Simulation summary

Eu2 O12 W3 (space group C2/c, no. 15)
functional: HSE06+D3
remark: D3 may have made this false
V/N: 13.6 Å3/atom
experimental value: volume = 13.89 Å³/atom (diffraction)

hcp Sc (space group P63/mmc, no. 194)
functional: RPBE
V/N: 25.7 Å3/atom
experimental value: volume = 24.81 Å³/atom (diffraction)

MgAl2O4 spinel (space group Fd-3m)
functional: HSE06+D3
a: 8.015 Å
experimental value: a = 8.083 Å (face-centred cubic)

orthorhombic Ba2SiO4 (space group Pnma)
functional: vdW-DF2
theoretical energy gap: 4.57 eV

fcc Ni
functional: PET-OMat, Reuss's bound at 300 K, on a structure that the potential relaxed and DFT didn't
incompressibility: 192 GPa
experimental value: bulk modulus = 183 GPa (polycrystal, 293 K)

FeBr2 (space group P-3m1)
functional: PBEsol+U
remark: on the crystal relaxed again in that
static dielectric constant ε_0: 6.8

Cu2 Y1 (space group Imma, no. 74)
functional: PBE0
E_f: -0.22 eV atom⁻¹

B2 YIr
functional: revPBE
E_f: -0.78 eV atom⁻¹
experimental value: formation enthalpy = -132 kJ/mol (powder, direct synthesis calorimetry at 1473 K)

rhodochrosite (MnCO3) (space group R-3c)
functional: HSEsol
V/N: 10.0 Å3/atom
experimental value: volume = 10.29 Å³/atom (295 K, diffraction)

iseite (Mn2Mo3O8)
functional: DFT-PBEsol
magnetic moment per atom: 0.00 Bohr magnetons per atom

Lu1 Pr1 Se3 (space group Cmcm, no. 63)
functional: LAK
a: 4.085 Å
unit cell dimension b: 13.321 Å
lattice parameter c: 10.076 Å
experimental value: a = 4.005, b = 12.996, c = 9.865 Å (193 K, diffraction, on the paper's own axes)

B3 K1 O9 Zn4 (space group P2/c, no. 13), r2SCAN-optimized structure
functional: CAM-B3LYP
theoretical energy gap: 7.95 eV

B6 Ce1 (space group Pm-3m, no. 221)
functional: PBE+D3
c33: 501 GPa
c44: 75.4 GPa
c66: 75.4 GPa
experimental value: C44 = 81 GPa (experiment of Lüthi et al. 1984)

B2 TlBr
functional: r2SCAN+rVV10
static dielectric constant ε_0: 36.5
experimental value: static permittivity = 29.8 (table mostly at 300 K)

euclase (BeAlSiO4(OH))
functional: r2SCAN, at 300 K with vibrations
V/N: 8.8 Å3/atom
experimental value: volume = 8.67 Å³/atom (diffraction)

spherocobaltite (CoCO3)
functional: B3LYP
a: 4.695 Å
lattice parameter c: 15.166 Å
experimental value: a = 4.658, c = 14.958 Å (calcite type (cobalticalcite), 299 K, X-ray diffraction)